DFT results

RbPrCdS3 (space group Cmcm); r2SCAN+rVV10; cell volume per atom: 28 Å^3/atom
LuCu₆Ta₇O₂₂ (space group P-1, No. 2); r2SCAN+U; cell volume per atom: 12 Å^3/atom
PtS2 (space group P-3m1); vdW-DF-cx; cell volume per atom: 18 Å^3/atom; vs experiment: volume 18.26 Å³/atom (diffraction)
KNb₃O₆F₃ (space group C2, No. 5); DFT (PBEsol); cell volume per atom: 14 Å^3/atom
K4Zn7Sn6Sb10 (space group R3c); HSEsol; cell volume per atom: 30 Å^3/atom
NbSbO4 (space group Pna21); r2SCAN meta-GGA; cell volume per atom: 14 Å^3/atom; vs experiment: volume 13.47 Å³/atom (diffraction)
BaTaO₃ (space group Pm-3m, No. 221); r2SCAN meta-GGA; cell volume per atom: 14 Å^3/atom
ZnGa2GeN4 (space group Pmn21); r2SCAN meta-GGA; cell volume per atom: 11 Å^3/atom